{"formula": "ordered Ti0.5Hf0.5", "sg": "Pmm2, No. 25", "xc": "PET-OMAD-S (machine-learned potential)", "mean atomic volume [Å³ per atom]": 19.1}
{"formula": "tetragonal KNbO3", "xc": "r2SCAN+D3(BJ)-ATM", "remark": "without LO-TO splitting", "top zone-centre optical mode [cm⁻¹]": 610, "expt.": "KNbO3 (orthorhombic perovskite, Amm2): highest zone-centre phonon 600 cm⁻¹ (ceramic, 300 K, Raman)"}
{"formula": "Ba2MnNiO6", "sg": "P4/mmm, No. 123", "case": "+1% uniaxial strain along [110], other dimensions held", "xc": "revPBE", "DOS near EF (about ±0.2 eV) [states/eV per atom]": 1.000, "near-EF spin polarization [%]": -1.87, "maximum spin magnetic moment on a single atom [μ_B]": 2.469}
{"formula": "ordered Mg0.5Zn0.5Se", "sg": "R-3m, No. 166", "xc": "AM05", "mean atomic volume [Å³ per atom]": 19.4}
{"formula": "WMo2N3", "sg": "P-3m1", "case": "+1% uniaxial strain along [0001]", "xc": "r2SCAN meta-GGA", "mean lateral strain ε_lat [%]": -0.295}
{"formula": "ordered Mg0.25Zn0.75O", "sg": "P-4m2, No. 115", "case": "+1.5% uniaxial strain along [110]", "xc": "DFT (PBEsol)", "remark": "without LO-TO splitting", "top zone-centre optical mode [cm⁻¹]": 588}
{"formula": "SnO", "case": "nanosheet, +2% uniaxial strain in its plane, at right angles to a shortest lattice vector", "xc": "WC", "conduction band minimum below the vacuum level [eV]": 3.02}
{"formula": "MnFe2Pt9", "sg": "P4/mmm, No. 123", "xc": "PET-OMat-S (machine-learned potential)", "isotropic shear modulus μ (Hill approximation) [GPa]": 78.55, "VRH Young's modulus [GPa]": 208.2, "elastic modulus C11 [GPa]": 268.2, "elastic modulus C12 [GPa]": 164.0, "elastic modulus C13 [GPa]": 163.1, "elastic modulus C33 [GPa]": 267.6}
{"formula": "ordered In0.5Ga0.5Se0.5Te0.5", "sg": "R3m, No. 160", "case": "-1% biaxial strain in the (0001) plane", "xc": "SevenNet-0+D3(BJ) (machine-learned potential)", "E_strain [meV/atom]": 0.929, "mean biaxial stress (tension positive) [GPa]": -0.514}
{"formula": "ordered Ga0.5Al0.5P", "sg": "P3m1, No. 156", "case": "at 0.5 GPa", "xc": "GFN1-xTB (tight binding)", "remark": "without LO-TO splitting", "top zone-centre optical mode [cm⁻¹]": 375}
{"formula": "PbGe", "sg": "F-43m, No. 216", "xc": "DFT (PBEsol)", "DOS near EF (about ±0.2 eV) [states/eV per atom]": 0.165, "⟨vF⟩ [10⁵ m/s]": 8.226}
{"formula": "CoAsP", "sg": "P21, No. 4", "case": "-3.6% biaxial strain in the (001) plane", "xc": "DFT (PBE)", "maximum distance from P to its first-shell neighbors [Å]": 2.421}
{"formula": "Sb2Se2Te", "sg": "R3m, No. 160", "case": "+3% biaxial strain in the (0001) plane, other dimensions held", "xc": "PBE+D3(BJ)", "softest optical mode frequency at q = 0 (negative if unstable) [cm⁻¹]": 45.73}
{"formula": "LaPbAlTiO6", "sg": "F-43m, No. 216", "case": "+3% uniaxial strain along [001]", "xc": "DFT (PBEsol)", "E_strain [meV/atom]": 6.726, "applied uniaxial stress (σ > 0 for tension) [GPa]": 6.273}
{"formula": "RuP2", "sg": "Pnnm", "case": "on the lattice of RuAs2", "xc": "DFT-LDA", "isotropic shear modulus μ (Hill approximation) [GPa]": 108.8, "VRH Young's modulus [GPa]": 233.8, "ν (Hill average)": 0.075, "longitudinal sound speed in the polycrystalline material [km/s]": 6.598, "polycrystalline transverse sound velocity [km/s]": 4.472}
{"formula": "ZrTiO4", "sg": "Pmn21", "xc": "SevenNet-l3i5 (machine-learned potential)", "mean atomic volume [Å³ per atom]": 12.0}
{"formula": "CrOsO6", "sg": "P4/mbm, No. 127", "xc": "DFT (PBEsol)", "mean atomic volume [Å³ per atom]": 11.9}
{"formula": "LaAlInN3", "sg": "P3m1, No. 156", "xc": "r2SCAN meta-GGA", "electron effective mass [mₑ]": 0.51}
{"formula": "cinnabar-type HgTe", "xc": "DFT (PBEsol)", "mean atomic volume [Å³ per atom]": 29.9, "expt.": "HgTe (F-43m): volume 33.70 Å³/atom (diffraction)"}
{"formula": "IrAl3", "sg": "P-6m2, No. 187", "xc": "DFT (PBEsol)", "DOS near EF (about ±0.2 eV) [states/eV per atom]": 0.400}
{"formula": "MoTe2", "case": "nanosheet, +2.4% biaxial strain in its plane", "xc": "HSE06 hybrid DFT", "remark": "doubtful: it includes the strain energy of another functional's geometry", "E_strain [meV/atom]": 26.51}
{"formula": "alpha-Ti", "case": "+1% biaxial strain in the (0001) plane", "xc": "DFT (PBEsol)", "remark": "without LO-TO splitting", "top zone-centre optical mode [cm⁻¹]": 201}
{"formula": "Y3Sc2InN6", "sg": "Pm, No. 6", "case": "+3.6% shear strain between [100] and [010]", "xc": "DFT (PBE)", "hole conductivity effective mass (directional harmonic mean) [mₑ]": 0.440}
{"formula": "Na2FeO3", "sg": "Cmc21, No. 36", "case": "+1% biaxial strain in the (001) plane, other dimensions held", "xc": "revTPSS", "magnetic moment per atom [μB/atom]": 0.00}